1. La3Pd3Se4 [I-43d]: DFT (r2SCAN) magnetic moment per atom 0.00 Bohr magnetons per atom
2. VW3 [Fm-3m]: DFT (PBEsol) heat of formation -0.09 eV per atom
3. Hf3RuOs2 [P-3m1]: DFT (r2SCAN) magnetic moment per atom 0.00 Bohr magnetons per atom
4. wilkmanite (Ni3Se4): r2SCAN+rVV10 a-axis plasma frequency 3.36 eV, ωp,b 3.25 eV, plasma frequency along the c axis 3.63 eV, intraband plasma frequency maximised over crystal directions 3.63 eV
5. MgCd2ZnO4 [Imma]: strained cells' stresses (r2SCAN) AMSET input longitudinal modulus 247 GPa
6. Ho2Cu2In [P4/mbm]: DFT (r2SCAN) relative width of the superconducting gap distribution on the Fermi surface (r2SCAN functional) 35 %, ξ_clean (r²SCAN) 238 nm, r2SCAN London penetration depth λL in the clean limit 64 nm, twice the first moment of the Eliashberg function α²F(ω) in r2SCAN 84 meV², ω_log (r2SCAN) 10.2 meV
7. Ta8W [I4/mmm]: DFT (r2SCAN) heat of formation -0.02 eV per atom
8. paramontroseite VO2 [Pnma], temperature: 300: r2SCAN+U four-phonon scattering fraction for heat-carrying modes at 300 K from the Boltzmann transport equation with r2SCAN+U 5.3 %, MFP above which phonons contribute half of κL at 300 K from the Boltzmann transport equation with r²SCAN+U 35.3 nm
9. Gd2O3 [C2/m]: DFT (r2SCAN) compression modulus 143 GPa; vs experimental value: Gd2O3 (cubic C-type, Ia-3): bulk modulus = 188 GPa (pressure derivative fixed at 4)
10. V3Co2SiO [Fd-3m]: r2SCAN, harmonic frequency of the lowest-lying optic mode at the Brillouin-zone centre (r²SCAN, imaginary taken as negative) 154 cm-1, maximum Γ-point phonon frequency ω_max (r²SCAN, no non-analytic term correction) 524 cm-1, lowest wavenumber of the cell-doubling phonons calculated with r2SCAN (negative if imaginary) 111 cm-1, r²SCAN minimum phonon frequency (negative if imaginary, otherwise set to 0) 0 cm-1, r²SCAN maximum phonon frequency ω_max 524 cm-1, mean phonon wavenumber at the r²SCAN level 292 cm-1
11. Li3Ni7TiO11 [P1], (01-1) face: DFT (r2SCAN) E_surf 1.39 J m⁻²
12. HoCuO3 [Cmc21], non-spin-polarized: r2SCAN+U heat of formation -2.32 eV per atom
13. Sm7Mo7O30 [P-1]: r2SCAN+U (remark: 4f moments left out; the magnetic order is undecided) largest atom-resolved magnetic moment 0.54 Bohr magnetons, saturation magnetization 0.06 T, ferromagnetic stabilization energy relative to the lowest competing magnetic order 0.0 meV per magnetic atom
14. Ag2PdO2 [Immm], temperature: 300: r2SCAN+rVV10 r2SCAN BTE lattice thermal conductivity along c at 300 K 0.88 W/mK
15. PrB2C2 [P4/mbm]: DFT (r2SCAN) (remark: 4f moments left out) magnetic moment per atom 0.00 Bohr magnetons per atom
16. ZnAlAsSe [R3m]: hybrid DFT (HSE06) electron Fermi-surface complexity factor calculated with the HSE06 hybrid functional 1, effective mass m* of electrons along the axis of smallest mass from the HSE06 hybrid functional 0.14 m_0, effective mass m* of electrons along the axis of largest mass from the HSE06 hybrid functional 0.16 m_0, HSE06 minimum direct CB1–CB2 splitting near the CBM 0.81 eV, assured n-type complexity factor calculated with the HSE06 hybrid functional 1, assured electron DOS mass mde calculated with the HSE06 hybrid functional 0.15 m_0
17. Ag4Ni2TeO7 [C2]: r2SCAN+U crystal density 6.79 g cm⁻³, E_hull (compound itself excluded from the hull) 72 meV/atom, DOS(EF) 0.02 per eV per atom
18. Sc6FeInTe [P-6]: DFT (PBEsol) heat of formation -0.50 eV per atom
19. ordered Sn0.25Ge0.25Si0.5 [I-42d]: a fit to the RPA's screening (on r2SCAN's bands) inverse screening length μ 1.19 Å⁻¹
20. NaPd3Hg4Tl [P6/mmm], (10-10) surface: DFT (r2SCAN) E_surf 0.63 J m⁻²
21. Li4CaGe4 [Cmmm], no spin: DFT (r2SCAN) cell volume per atom 19.1 Å^3/atom
22. ordered In0.5Al0.5Te [I4/mcm]: r2SCAN+rVV10 crystal density 5.44 g cm⁻³, E_hull (compound itself excluded from the hull) -10 meV/atom, cohesive energy 3.30 eV per atom
23. GeO2 [I4/m], non-spin-polarized: r2SCAN+U cell volume per atom 11.3 Å^3/atom; vs experimental value: GeO2 (P42/mnm): volume = 9.20 Å³/atom (diffraction)
24. Be4B6O12Se [I-43m]: DFT (r2SCAN) magnetic moment per atom 0.00 Bohr magnetons per atom
25. Mo19Si5 [Pmmm]: DFT (r2SCAN) elastic shear modulus 126 GPa, elastic modulus 325 GPa
26. Ca2Lu3N4 [P-3m1]: the bands' velocities (r2SCAN, with PBEsol's spin-orbit correction) r2SCAN plasma energy including any spin-orbit correction 1.98 eV
27. HgAs2 [Pna21], temperature: 600, bands: hse06, carriers: electrons, doping: 19: AMSET without the carriers' screening of phonons (r2SCAN's bands fitted to HSE06's, with spin-orbit coupling) electron POP scattering rate at 600 K (undoped crystal) 39.2 per ps, thermoelectric power from AMSET for 10¹⁹ electrons/cm³ at 600 K -201 uV/K
28. Mg2GeS3 [P-3m1], carriers: holes, per-atom: 0.1: DFT (r2SCAN) r2SCAN Tc for p-type doping of 0.1 holes per atom 17.6 K, r2SCAN superconducting transition temperature from anisotropic theory with 0.1 holes per atom 17.9 K, e-ph coupling parameter for 0.1 doped holes per atom using the r²SCAN functional 1.33, r2SCAN logarithmically averaged phonon energy ħω_log at a doping of 0.1 holes per atom 14.2 meV
29. FeAlN2 [Pna21]: DFT (r2SCAN) crystal density 4.23 g cm⁻³, E_hull (compound itself excluded from the hull) 62 meV/atom, cohesive energy 5.29 eV per atom
30. TiSiO4 [I41/amd]: r2SCAN+U elastic shear modulus 108 GPa, elastic modulus 284 GPa
31. perovskite BiInO3 [Pna21]: HSE06, on the structure from r2SCANh electronic contribution to the relative permittivity at the HSE06 level 5.09
32. RbTlHg2Cl6 [P4/mmm]: HSEsol computed smallest direct gap 3.98 eV, computed fundamental gap including spin–orbit effects 2.80 eV, crystal density 5.57 g cm⁻³, E_hull (compound itself excluded from the hull) 12 meV/atom